Calculated properties

## Si$_2$GeO$_6$ (space group C222, orthorhombic), +1.5% (100) biaxial strain
DFT-PBEsol results
calculated smallest direct gap: 4.290 eV

## WMoS$_2$Se$_2$ (space group P3m1, trigonal), -1% (0001) biaxial strain
HSE06@PBE results
calculated band gap: 0.86 eV
experiment: WMoS2Se2 (alloy, P63/mmc): optical gap = 1.74 eV (nanostructure, UV-Vis absorbance)

## SnSi$_5$C$_2$ (space group Cm, monoclinic), -1.5% (001) biaxial strain
DFT-PBE results
volume: 16.3 Å³ per atom

## GaBNP (space group P-6m2)
PBE+D3 results
remark: without LO-TO splitting
top optical phonon: 966 cm⁻¹

## CsLiZnF$_4$ (space group P4/mmm, tetragonal), under 8 GPa
DFT-PBE results
mean electron mass: 0.55 electron masses

## LiBiV$_4$O$_{12}$ (space group P$\bar{1}$, triclinic), under 10 GPa
LAK results
remark: doubtful
mean electron mass: 2.58 electron masses

## B2 VRu
optB88-vdW results
density of states within about 0.2 eV of the Fermi level: 1.672 states/eV per atom
mean Fermi velocity: 2.963 10⁵ m/s

## HfZrSe$_3$Te (space group P3m1, trigonal), ε$_{biax}$ = -1.5% in the (0001) plane, all other strains zero
optB88-vdW results
calculated band gap: 0.00 eV

## ScAl$_5$N$_6$ (space group C2/m, monoclinic)
LDA (VWN) results
remark: doubtful
mean electron mass: 0.48 electron masses

## LuS (space group P63mc)
DFT-PBE results
density of states within about 0.2 eV of the Fermi level: 1.495 states/eV per atom
mean Fermi velocity: 1.985 10⁵ m/s

## Pb3ZrTi2O9 (space group Pmm2)
hybrid DFT (HSE06) results
calculated band gap: 3.36 eV

## delta-TiN, -2% (001) biaxial strain
PET-OMAD-S (machine-learned potential) results
volume: 9.0 Å³ per atom
experiment: unstrained TiN (Fm-3m): volume = 9.49 Å³/atom (diffraction)

## cubic perovskite BaZrO$_3$, +1.5% (001) biaxial strain
DFT-PBE results
density: 5.910 g/cm³
mean distance to the nearest neighbour: 2.302 Å
shortest distance from Ba to its first shell of neighbours: 3.006 Å
longest distance from Ba to its first shell of neighbours: 3.040 Å
strain normal to the (001) plane: -0.779 %
experiment: unstrained BaZrO3 (perovskite type, Pm-3m): density = 6.232 g/cm³ (X-ray cell volume)

## RuNiGe$_2$ (space group Pmc2$_1$, orthorhombic), +2.4% (001) biaxial strain
vdW-DF-cx results
calculated band gap: 0.00 eV

## ZrTi$_2$SnS$_8$, nanosheet
DFT-PBE results
calculated smallest direct gap: 0.546 eV

## KLi$_2$CuO$_2$ (space group I4mm, tetragonal)
MACE-MPA-0 (machine-learned potential) results
lowest optical phonon at the zone centre (negative if imaginary): 58.25 cm⁻¹

## Cd$_2$Zn$_2$S$_3$Se (space group P3m1, trigonal)
DFT-PBE results
remark: without LO-TO splitting
top optical phonon: 311 cm⁻¹

## Hf$_3$Si$_3$N$_8$ (space group R$\bar{3}$m, rhombohedral)
PET-OMat-S (machine-learned potential) results
volume: 11.0 Å³ per atom

## GaAlO$_3$ (space group R3c, rhombohedral)
PET-OMat-S+D3(BJ) (machine-learned potential) results
volume: 9.2 Å³ per atom

## Ti$_3$Co$_3$Ge$_2$Si (space group P$\bar{6}$, hexagonal)
SevenNet-l3i5 (machine-learned potential) results
remark: without LO-TO splitting
top optical phonon: 371 cm⁻¹

## half-Heusler LuPtBi (space group F-43m)
DFT-PBE results
density: 12.98 g/cm³
mean distance to the nearest neighbour: 2.887 Å
lattice constant a: 6.667 Å
mean distance from the Lu site to its 4 nearest neighbours: 2.887 Å
experiment: a = 6.586 Å (295 K, powder X-ray diffraction refinement)

## hcp Fe (space group P6$_3$/mmc, hexagonal), uniaxial ε_[11$\bar{2}$0] = +3%, ε$_⊥$ = 0
PET-OMAD-S (machine-learned potential) results
energy relative to the unstrained cell: 13.49 meV/atom
uniaxial stress, positive in tension: 14.00 GPa

## Zn3SSeTe (space group P3m1), +3% biaxial strain in the (11-20) plane
DFT-PBE results
lattice constant a: 4.158 Å
lattice constant c: 20.70 Å
density: 4.783 g/cm³
mean distance to the nearest neighbour: 2.496 Å
shortest distance from Se to its first shell of neighbours: 2.511 Å
longest distance from Se to its first shell of neighbours: 2.549 Å

## YScBN3 (space group Imm2)
AM05 results
mean electron mass: 0.44 electron masses